First-principles data

SnSSe (P6$_3$mc) was studied in r2SCAN+rVV10, where its calculated widest band gap in the vicinity of the Fermi level equals 1.046 eV and its calculated HOMO-LUMO gap equals 1.046 eV. Measurements on SnSSe (alloy, P-3m1) find a band gap of 1.59 eV (nanostructure, diffuse reflectance). Within r2SCAN meta-GGA, a (100)-oriented film of Ni$_4$Pt$_2$Co (approximately 8 Å thick, indexed in the unit cell of the ordered structure) is found to have a magnetization M of 0.88 μB/atom. InCo$_3$Sc$_2$ (P6$_3$/mmc) was studied in SOGGA, where its average volume per atom equals 14.9 Å3/atom. Within r2SCAN meta-GGA, Sn substituting for Pt in L11 PtCu (R-3m) (1 in 16) is found to have a DOS near E$_F$ (about ±0.4 eV) of 0.468 states/eV per atom.